crystal	symmetry	measured	functional	result
tetragonal Al2Zn2Pt7Pd5	I-42m, No. 121	-	PET-OMat-S (machine-learned potential)	G_VRH 51.94 GPa; Young's modulus (Voigt–Reuss–Hill average) 142.1 GPa; highest Γ-point phonon frequency of the simulation cell 222.0 1/cm; mixing enthalpy with respect to P4/mmm Pt6ZnAl and P4/mmm Pd6ZnAl -7.661 meV per atom; νH 0.368; speed of sound (longitudinal, polycrystalline) 4.154 km/s
trigonal LiNa5	P-3m1, No. 164	-	PET-MAD-S 1.6 (machine-learned potential)	G_VRH 3.24 GPa; Young's modulus (Voigt–Reuss–Hill average) 8.66 GPa; highest Γ-point phonon frequency of the simulation cell 191.3 1/cm; mixing enthalpy (reference states: Li and Na, both in space group Im-3m) 20.26 meV per atom; νH 0.336; speed of sound (longitudinal, polycrystalline) 3.706 km/s
triclinic AuAgK2O4	P-1, No. 2	-	DFT-PBEsol	G_VRH 25.32 GPa; Young's modulus (Voigt–Reuss–Hill average) 66.68 GPa; highest Γ-point phonon frequency of the simulation cell 571.6 1/cm; νH 0.317; speed of sound (longitudinal, polycrystalline) 3.976 km/s; shear sound speed (polycrystalline) 2.058 km/s
tetragonal LaSi2TaO8	I-4m2, No. 119	-	DFT-PBEsol	G_VRH 72.59 GPa; Young's modulus (Voigt–Reuss–Hill average) 193.7 GPa; C11 359.2 GPa; C12 52.79 GPa; C13 128.6 GPa
orthorhombic Al2PAs	Pmn2_1, No. 31	-	PET-OMat-S (machine-learned potential)	G_VRH 42.71 GPa; Young's modulus (Voigt–Reuss–Hill average) 107.5 GPa; highest Γ-point phonon frequency of the simulation cell 419.4 1/cm
HgZn4Se3Te2	R3m	-	PET-OMAD-S (machine-learned potential)	G_VRH 21.25 GPa; Young's modulus (Voigt–Reuss–Hill average) 56.16 GPa; C11 81.24 GPa; C12 35.96 GPa; C13 34.62 GPa; C33 101.9 GPa
hexagonal WVTaN3	P-6, No. 174	-	PET-OMat-S (machine-learned potential)	G_VRH 128.6 GPa; Young's modulus (Voigt–Reuss–Hill average) 336.6 GPa; C11 441.9 GPa; C12 247.3 GPa; C13 166.1 GPa; C33 599.4 GPa
monoclinic GaIn2AlP4	Pm, No. 6	-	PET-MAD-S 1.6 (machine-learned potential)	G_VRH 38.58 GPa; Young's modulus (Voigt–Reuss–Hill average) 98.22 GPa; mixing enthalpy with respect to Pm In3GaP4 and Pm Al3GaP4 0.672 meV per atom; νH 0.273; empirical-model Hv 5.826 GPa; speed of sound (longitudinal, polycrystalline) 5.503 km/s
LuGaO3	R3c	-	DFT-PBEsol	G_VRH 71.39 GPa; Young's modulus (Voigt–Reuss–Hill average) 186.4 GPa; C11 315.0 GPa; C12 167.1 GPa; C13 93.06 GPa; C33 185.8 GPa
monoclinic Pb6TeSe2S3	C2/m, No. 12	-	PET-OMAD-S (machine-learned potential)	G_VRH 20.87 GPa; Young's modulus (Voigt–Reuss–Hill average) 54.74 GPa; highest Γ-point phonon frequency of the simulation cell 179.8 1/cm; mixing enthalpy with respect to R-3m Pb2TeS and R-3m Pb2SeS 5.839 meV per atom; νH 0.311; speed of sound (longitudinal, polycrystalline) 3.074 km/s
Zr10SiAsSb6	P-31m	-	MACE-MPA-0 (machine-learned potential)	G_VRH 73.38 GPa; Young's modulus (Voigt–Reuss–Hill average) 184.6 GPa; highest Γ-point phonon frequency of the simulation cell 313.8 1/cm; mixing enthalpy with respect to P63/mcm Zr5SiSb3 and P63/mcm Zr5AsSb3 -1.314 meV per atom; νH 0.258; speed of sound (longitudinal, polycrystalline) 5.440 km/s
cubic cesium chloride (CsCl)	Pm-3m, No. 221	shear modulus 10 GPa (cubic, polycrystal, 293 K), Young's modulus 25 GPa (cubic, polycrystal, 293 K), C11 36.4 GPa (single crystal, 293 K, ultrasonic), C12 9.2 GPa (CsCl structure, single crystal, 298 K, adiabatic, ultrasonic), C44 8 GPa (single crystal, 293 K, ultrasonic), Poisson's ratio 0.266 (CsCl type, 298 K, Hill average from single-crystal constants, ultrasonic pulse)	PBE+D3(BJ)	G_VRH 10.10 GPa; Young's modulus (Voigt–Reuss–Hill average) 25.26 GPa; C11 36.53 GPa; C12 7.02 GPa; C44 7.81 GPa; νH 0.250
TiNbSi2	Immm	-	PET-OMat-S (machine-learned potential)	G_VRH 68.97 GPa; Young's modulus (Voigt–Reuss–Hill average) 179.7 GPa
orthorhombic AlSc2N3	Immm, No. 71	-	r²SCAN+D3(BJ)	G_VRH 169.4 GPa; Young's modulus (Voigt–Reuss–Hill average) 408.2 GPa; νH 0.205; speed of sound (longitudinal, polycrystalline) 10.34 km/s; shear sound speed (polycrystalline) 6.298 km/s; θD^el 952.0 K
monoclinic Co8Si2VGe	Pm, No. 6	-	PET-OMat-S (machine-learned potential)	G_VRH 96.03 GPa; Young's modulus (Voigt–Reuss–Hill average) 249.7 GPa; highest Γ-point phonon frequency of the simulation cell 392.5 1/cm; mixing enthalpy with respect to Pmc21 Co4SiGe and Pmc21 Co4SiV 0.300 meV per atom; νH 0.300; speed of sound (longitudinal, polycrystalline) 6.406 km/s
Mn2SbBi	P-6m2	-	MACE-MPA-0 (machine-learned potential)	G_VRH 32.16 GPa; Young's modulus (Voigt–Reuss–Hill average) 82.26 GPa; C11 89.42 GPa; C12 46.91 GPa; C13 47.68 GPa; C33 94.98 GPa
chalcopyrite CdSiAs2	I-42d	-	DFT-r2SCAN	G_VRH 34.79 GPa; Young's modulus (Voigt–Reuss–Hill average) 89.28 GPa; C11 105.1 GPa; C12 49.52 GPa; C13 54.94 GPa; C33 89.02 GPa
tetragonal thorium germanate (ThGeO4)	I4_1/amd, No. 141	-	DFT-PBEsol	G_VRH 54.68 GPa; Young's modulus (Voigt–Reuss–Hill average) 147.8 GPa; C11 290.9 GPa; C12 61.53 GPa; C13 118.1 GPa; C33 337.2 GPa
monoclinic InAlNa2Si4O12	C2, No. 5	-	MACE-MPA-0 (machine-learned potential)	G_VRH 62.23 GPa; Young's modulus (Voigt–Reuss–Hill average) 156.3 GPa; highest Γ-point phonon frequency of the simulation cell 1016 1/cm; mixing enthalpy with respect to C2/c NaInSi2O6 and C2/c NaAlSi2O6 10.22 meV per atom; νH 0.256; speed of sound (longitudinal, polycrystalline) 7.231 km/s
In4AlGaAs3Sb3	Cm	-	PET-MAD-S 1.6 (machine-learned potential)	G_VRH 24.73 GPa; Young's modulus (Voigt–Reuss–Hill average) 63.69 GPa; highest Γ-point phonon frequency of the simulation cell 342.2 1/cm; mixing enthalpy with respect to P1 In4Al2As3Sb3 and P1 In4Ga2As3Sb3 4.494 meV per atom
Li2Na5AgO4	C2/m	-	MACE-MPA-0 (machine-learned potential)	G_VRH 15.24 GPa; Young's modulus (Voigt–Reuss–Hill average) 40.52 GPa; highest Γ-point phonon frequency of the simulation cell 508.9 1/cm; νH 0.330; speed of sound (longitudinal, polycrystalline) 4.635 km/s; shear sound speed (polycrystalline) 2.336 km/s
K5Sr2As3	I4/mmm	-	PET-OMat-S+D3(BJ) (machine-learned potential)	G_VRH 11.79 GPa; Young's modulus (Voigt–Reuss–Hill average) 29.47 GPa; C11 35.25 GPa; C12 15.68 GPa; C13 11.03 GPa; C33 31.38 GPa
Li2SrGeS4	I-42m	-	PET-OMAD-S (machine-learned potential)	G_VRH 21.52 GPa; Young's modulus (Voigt–Reuss–Hill average) 55.24 GPa; C11 84.23 GPa; C12 28.44 GPa; C13 29.04 GPa; C33 51.70 GPa
orthorhombic Nb2TiZrB8	Cmmm, No. 65	-	PET-OMat-S (machine-learned potential)	G_VRH 216.0 GPa; Young's modulus (Voigt–Reuss–Hill average) 500.8 GPa; highest Γ-point phonon frequency of the simulation cell 837.2 1/cm; mixing enthalpy with respect to P6/mmm ZrNb3B8 and P6/mmm ZrTi3B8 -10.14 meV per atom; νH 0.159; speed of sound (longitudinal, polycrystalline) 9.376 km/s
monoclinic ZrHfCl8	P2, No. 3	-	DFT (LDA)	G_VRH 9.94 GPa; Young's modulus (Voigt–Reuss–Hill average) 25.65 GPa; highest Γ-point phonon frequency of the simulation cell 408.6 1/cm; mixing enthalpy with respect to P2/c HfCl4 and P2/c ZrCl4 -0.217 meV per atom
monoclinic manganese pyrovanadate (Mn2V2O7)	C2/m, No. 12	Mn2V2O7 (alpha, triclinic, P-1): ordered moment 5.19 μB (single crystal, for Mn, 4 K, single-crystal neutron diffraction refinement)	DFT-r2SCAN	G_VRH 38.86 GPa; Young's modulus (Voigt–Reuss–Hill average) 104.4 GPa; max. atomic spin moment ms 3.975 μB; νH 0.343; speed of sound (longitudinal, polycrystalline) 6.422 km/s; shear sound speed (polycrystalline) 3.139 km/s
sphalerite-type cadmium telluride	-	shear modulus 14 GPa (polycrystal, 298 K), Young's modulus 37 GPa (zincblende), C11 53.3 GPa (zinc blende), C12 36.8 GPa (cubic, single crystal), C44 19.5 GPa, Poisson's ratio 0.4	AM05	G_VRH 14.44 GPa; Young's modulus (Voigt–Reuss–Hill average) 38.54 GPa; C11 50.50 GPa; C12 32.83 GPa; C44 20.08 GPa; νH 0.334
orthorhombic Zn2BeCd2Mg3S8	Cmm2, No. 35	-	PET-OMat-S (machine-learned potential)	G_VRH 24.66 GPa; Young's modulus (Voigt–Reuss–Hill average) 65.20 GPa; highest Γ-point phonon frequency of the simulation cell 489.2 1/cm; mixing enthalpy with respect to Cmm2 Mg3Cd2Zn3S8 and Cmm2 Mg3Cd2Be3S8 -5.547 meV per atom; νH 0.322; speed of sound (longitudinal, polycrystalline) 5.330 km/s
rhombohedral AlZnScO4	R3m, No. 160	-	MACE-MPA-0 (machine-learned potential)	G_VRH 22.38 GPa; Young's modulus (Voigt–Reuss–Hill average) 63.93 GPa; C11 196.1 GPa; C12 176.5 GPa; C13 82.21 GPa; C33 264.8 GPa
monoclinic Sn6InAu5	C2/m, No. 12	-	SevenNet-l3i5 (machine-learned potential)	G_VRH 11.74 GPa; Young's modulus (Voigt–Reuss–Hill average) 33.06 GPa; νH 0.408
monoclinic BiSbSe2Te	P2/m, No. 10	-	DFT (LDA)	G_VRH 27.60 GPa; Young's modulus (Voigt–Reuss–Hill average) 68.78 GPa; νH 0.246
rhombohedral BiSb7Te12	R3m, No. 160	-	PET-OMat-S+D3(BJ) (machine-learned potential)	G_VRH 15.53 GPa; Young's modulus (Voigt–Reuss–Hill average) 39.27 GPa; highest Γ-point phonon frequency of the simulation cell 158.1 1/cm; mixing enthalpy with respect to R-3m Bi2Te3 and R-3m Sb2Te3 0.727 meV per atom; νH 0.265; speed of sound (longitudinal, polycrystalline) 2.694 km/s